DFT results

1. rhombohedral WNb$_2$HfC$_3$ [R3m], 1.5 GPa: GGA-PBEsol atomic volume 12.2 Å³/atom
2. trigonal Rh$_3$Fe$_2$Ge [P$\bar{3}$m1]: r2SCAN meta-GGA atomic volume 13.5 Å³/atom
3. SnGe4Si7 [Cm], -2% biaxial strain in the (010) plane: GGA-PBEsol atomic volume 21.3 Å³/atom
4. Hf2BiN [R3m]: PET-OMAD-S (machine-learned potential) atomic volume 17.3 Å³/atom
5. tetragonal ordered SrHf$_{0.5}$Ti$_{0.5}$O$_3$ [P4/mmm], 10 GPa: mBEEF atomic volume 12.3 Å³/atom
6. orthorhombic Pd$_2$Fe [Pnma]: EAM (force field) atomic volume 13.8 Å³/atom
7. tetragonal Ag$_2$Pd$_5$Te [I4mm], -1.2% [001] uniaxial strain: GGA-PBEsol atomic volume 16.0 Å³/atom
8. C2H6N10S2 [P-1], at 4.5 GPa: PET-OMat-S+D3(BJ) (machine-learned potential) atomic volume 9.0 Å³/atom
9. trigonal Pb$_6$SSe$_4$Te [P3m1], (0001)-plane biaxial strain: +1.2%: HSE06 hybrid DFT atomic volume 30.0 Å³/atom
10. orthorhombic Ir$_2$TiB$_4$ [Immm]: GGA-PBEsol atomic volume 9.4 Å³/atom
11. cubic Ti$_3$Ta$_5$ [Im$\bar{3}$m]: EAM (force field) atomic volume 17.9 Å³/atom
12. Ta2MoWSi2C6 [Cm], +2.4% biaxial strain in the (001) plane: HISS atomic volume 12.4 Å³/atom
13. hexagonal Pt$_2$Ge$_3$ [P6$_3$/mmc]: AM05 atomic volume 17.5 Å³/atom
14. orthorhombic ordered In$_{0.75}$Al$_{0.25}$P$_{0.5}$Sb$_{0.5}$ [Amm2]: GGA-PBEsol atomic volume 28.1 Å³/atom
15. trigonal ordered SnS$_{1.25}$Te$_{0.75}$ [P3m1], -2% [1$\bar{1}$00] uniaxial strain: rev-vdW-DF2 atomic volume 26.0 Å³/atom
16. stannite Cu2HgSnSe4 [I-42m]: AM05 atomic volume 25.1 Å³/atom [experimental value: volume 24.25 Å³/atom (diffraction)]